CaO2 (C2/c), (010) surface, 3.5 Å film
functional: DFT-r2SCAN
electron affinity: 2.0 eV

Ni2Pt5Co2Fe (P2/m), (1 1 0) face, 4.6 Å thick
functional: DFT-PBEsol
net magnetic moment: 1.1 μB per atom

IrLa2Ca (R-3m), (11-20) face, 6.2 Å thick
functional: DFT-HSE06
remark: doubtful: it includes the strain energy of another functional's geometry
surface energy: 0.8 J/m²

MnHf3N (Cmcm), (1 1 0) face, 6.2 Å thick
functional: DFT-HSE06
net magnetic moment: 0.6 μB per atom

SnCuAu2 (R3m), platinum on the gold site (10-fold site), on 1 of 16 sublattice sites
functional: SOGGA
remark: doubtful: it includes the strain energy of another functional's geometry
substitution energy: -0.4 eV

Mo4W4Nb3 (C2/m), (1 1 0) face, 8.9 Å thick
functional: DFT-HSE06
computed band gap: 0.0 eV

Ag3PdSc4 (P4/mmm), (1 1 0) face, 4.7 Å thick
functional: DFT-HSE06
remark: doubtful: it includes the strain energy of another functional's geometry
surface energy: 1.2 J/m²

Ga3Al2P4Sb (Cm), (010) surface, 3.9 Å film
functional: HISS
computed smallest direct gap: 2.904 eV

In3AuTi4 (P4/mmm)
functional: DFT-r2SCAN
density of states within about 0.2 eV of the Fermi level: 0.802 states/eV per atom

TaV2Ge6 (C222), Zr substituting for V, 1 in 8
functional: DFT-HSE06
substitution energy: -1.0 eV

Pt2Rh7 (P-31m), (0001) face, 6.6 Å thick
functional: DFT-r2SCAN
density of states within about 0.2 eV of the Fermi level: 1.792 states/eV per atom

NiCr4V5 (P4/mmm), (1 1 0) face, 6.1 Å thick
functional: DFT-r2SCAN
density of states within about 0.2 eV of the Fermi level: 1.215 states/eV per atom

ZnTe (Pmmn), (0 1 0) face, 6.6 Å thick
functional: DFT-HSE06
computed smallest direct gap: 2.587 eV
experimental value: bulk ZnTe (F-43m): band gap 2.39 eV (2 K)

HCrO2 (Pc), manganese on the chromium site, on 1 of 12 sublattice sites
functional: DFT-r2SCAN
net spin moment of the cell: 1 μB
largest spin moment on one atom: 3.421 μB

TiWZrHfTe8 (C2)
functional: DFT (LDA)
remark: doubtful: it includes the strain energy of another functional's geometry
formation energy: -0.5 eV per atom

Fe3PtNi2 (Cmmm), (100) surface, 7.2 Å film
functional: DFT-PBEsol
surface energy: 2.7 J/m²

PtLaMgGe2 (I-4m2)
functional: vdW-DF-cx
density of states within about 0.4 eV of the Fermi level: 0.264 states/eV per atom

V2Mg3O8 (Cmce), platinum on the vanadium site, on 1 of 4 sublattice sites
functional: DFT-HSE06
lattice constant a: 6.076 Å
lattice constant b: 11.52 Å
lattice constant c: 8.361 Å
mean distance from the doped site to its 4 nearest neighbours: 1.921 Å
change in volume per atom: 2.297 %

AlTi2N MAX phase, molybdenum on the aluminum site, on 1 of 8 sublattice sites
functional: DFT-HSE06
substitution energy: 1.4 eV

Ag7Al (P4/mmm), neutral Ag vacancy (site 3 of 4), 32-atom cell
functional: HISS
remark: doubtful
density of states within about 0.4 eV of the Fermi level: 0.256 states/eV per atom

La6Ge2Te3S (P-1), neutral lanthanum vacancy (next to 1 Ge, 2 S and 3 Te), supercell of 36 atoms
functional: DFT-r2SCAN
density of states within about 0.4 eV of the Fermi level: 0.291 states/eV per atom

TiSiGe (Fdd2)
functional: DFT-r2SCAN
formation energy: -0.4 eV per atom

Sn3TaS4Se4 (Pm), 2D sheet, number of layers: 2
functional: rVV10
remark: doubtful
density of states within about 0.2 eV of the Fermi level: 0.249 states/eV per atom

WMoGeSi3 (P4mm), Ga substituting for Si (next to 4 Ge, 1 Mo, 1 Si and 4 W), 1 in 12
functional: DFT-r2SCAN
density of states within about 0.4 eV of the Fermi level: 0.202 states/eV per atom

CoZr2Sc (Pnma)
functional: MACE-MPA-0 (machine-learned potential)
lowest optical phonon at the zone centre (negative if imaginary): 64.13 cm⁻¹

Al2Zn13 (R-3m)
functional: DFT-HSE06
density of states within about 0.4 eV of the Fermi level: 0.255 states/eV per atom

γ-GaSe (R3m), Mo substituting for Ga (site 2 of 2), 1 in 14
functional: rVV10
remark: doubtful
substitution energy: 3.1 eV

Na2TiTeO6 (R-3), (11-20) surface, 8.1 Å film
functional: DFT-HSE06
computed smallest direct gap: 3.623 eV

V4Ga3Si5 (P1)
functional: DFT-PBEsol
density of states within about 0.4 eV of the Fermi level: 0.513 states/eV per atom

BiMoTi2 (P4/mmm), neutral molybdenum antisite on the titanium site, supercell of 32 atoms
functional: optB86b-vdW
density of states within about 0.4 eV of the Fermi level: 0.796 states/eV per atom

ZnAg2La5 (I4/mcm)
functional: DFT-HSE06
density of states within about 0.4 eV of the Fermi level: 0.912 states/eV per atom

WSSe (Pnnm)
functional: r2SCAN+D3(BJ)
remark: doubtful
mean electron effective mass: 0.50 electron masses